DFT results

Td-WTe2 by revPBE (remark: it relaxed far from the starting structure) → magnetization M 0.00 μB per atom
Fe2GeO4 (Fd-3m) by PBE+U (remark: in its own antiferromagnetic order) → magnetization M 0.00 μB per atom
santarosaite (CuB2O4) by PBE+D3 (remark: in its own antiferromagnetic order) → magnetization M 0.00 μB per atom
rock-salt MnO (Fm-3m) by PBEsol (remark: in its own antiferromagnetic order) → magnetization M 0.00 μB per atom
δ-TiH2 (#225) by revPBE+D3 → magnetization M 0.00 μB per atom
D022 Pd3Ta (#139) by revTPSS → magnetization M 0.00 μB per atom
C16 NiZr2 by HSE06 → magnetization M 0.03 μB per atom
Ni2P (P-62m) by revPBE → magnetization M 0.00 μB per atom
Co2VGa (Fm-3m) by revPBE → magnetization M 0.50 μB per atom; vs measured: saturation moment per atom = 0.487 μB (L2_1)
VAu2 (Cmcm) by BEEF-vdW (remark: in its own antiferromagnetic order) → magnetization M 0.00 μB per atom
full-Heusler GaVMn2 by HSEsol → magnetization M 1.27 μB per atom; vs measured: net moment = 0.47 μB/atom (at 5 K, on a polycrystal)
η-Ni2Ti4O by optB86b-vdW → magnetization M 0.07 μB per atom
Sc5Ga3 (P63/mcm) by vdW-DF-cx → magnetization M 0.00 μB per atom
FeSiO3 (Pbca) by MS2 (remark: in its own antiferromagnetic order) → magnetization M 0.00 μB per atom
FePS3 (#12) by B3LYP (remark: it relaxed far from the starting structure; in its own antiferromagnetic order) → magnetization M 0.00 μB per atom
MoCeO4Cl (#7) by HSE06+D3 (remark: D3 may have made this false) → magnetization M 0.14 μB per atom
cubanite (Fe2CuS3) by rVV10 (remark: in its own antiferromagnetic order) → magnetization M 0.00 μB per atom
C15 LuFe2 (Fd-3m) by HSE06 → magnetization M 1.47 μB per atom; vs measured: net moment = 0.967 μB/atom
perovskite MnEuO3 by PBE+D3 → magnetization M 0.62 μB per atom
Co3Lu (#166) by PBE → magnetization M 0.93 μB per atom
α-Co (#194) by HSE06 → magnetization M 2.15 μB per atom; vs measured: saturation moment per atom = 1.72 μB (extrapolated to 0 K)
Mo3Ni2O8 (#186) by rVV10 → magnetization M 0.31 μB per atom
BaNd2CuO5 (P4/mbm) by r2SCAN+U (remark: 4f moments left out) → magnetization M 0.11 μB per atom
CrCl3 (C2/m) by r2SCAN → magnetization M 0.75 μB per atom; vs measured: CrCl3 (rhombohedral low-temperature phase, R-3): saturation moment per atom = 0.75 μB (in a saturating field, 2 K, magnetization)